Formula  Space group  System  Method  Remark  Result  experiment
Ni7Ru  Im-3m  on the lattice of Fe7Ru  GGA-PBE  -  total magnetic moment per atom 0.62 Bohr magnetons per atom  -
orthorhombic Fe2Pt2PdNi3  Pmm2  -  EAM (force field)  -  lowest Γ-point phonon frequency excluding acoustic modes (imaginary reported as negative) 92.90 cm^-1  -
SrPbBr4  P4/nmm  -  HSE06@PBE  -  calculated minimum direct band gap 3.857 eV  -
Ti7NiSi8  Pm  -  GGA-PBEsol  -  minimum first-shell coordination distance d_min of Ni 2.298 Å; first-shell Ni bond distance (max.) 2.489 Å  -
monoclinic ZrTaSi2  P21/m  -  r²SCAN  doubtful: it includes the strain energy of another functional's geometry  formation energy from the elements -0.68 eV/atom  -
Ba3SeTe2  P-6m2  -  LDA  -  harmonic average of the effective mass of holes over crystal directions 0.417 m_e  -
trigonal SrMn2As2  P-3m1  spin-paired calculation  GGA-PBEsol  -  average volume per atom 18.7 A^3/atom  -
zinc-blende HgSe  F-43m  -0.75% biaxial strain in the (001) plane  r²SCAN  without LO-TO splitting  maximum zone-center phonon frequency (no LO-TO splitting) 119 cm^-1  unstrained HgSe (F-43m): highest zone-centre phonon 133 cm⁻¹ (90 K, Raman scattering)
tetragonal InPS4  I-4  +1% (001) biaxial strain  GGA-PBE  -  lattice constant a 5.907 Å; lattice parameter c 9.050 Å; density 2.882 g/cm³; mean nearest-neighbour (NN) spacing 2.138 Å; minimum first-shell coordination distance d_min of S 2.060 Å; first-shell S bond distance (max.) 2.060 Å  unstrained InPS4 (tetragonal, I-4): a = 5.59 Å, density 3.177 g/cm³ (calculated from X-ray cell)
monoclinic Li4Co3OF8  Cm  -2% (100) biaxial strain  WC  -  total magnetic moment per atom 0.56 Bohr magnetons per atom  -
Heusler AuAgZn2  -  -  r²SCAN+D3(BJ)  -  average volume per atom 15.3 A^3/atom  volume 15.60 Å³/atom (diffraction)
ZrSi5C6  P3m1  -  GFN1-xTB (tight binding)  -  effective mass of electrons 2.33 m_e  -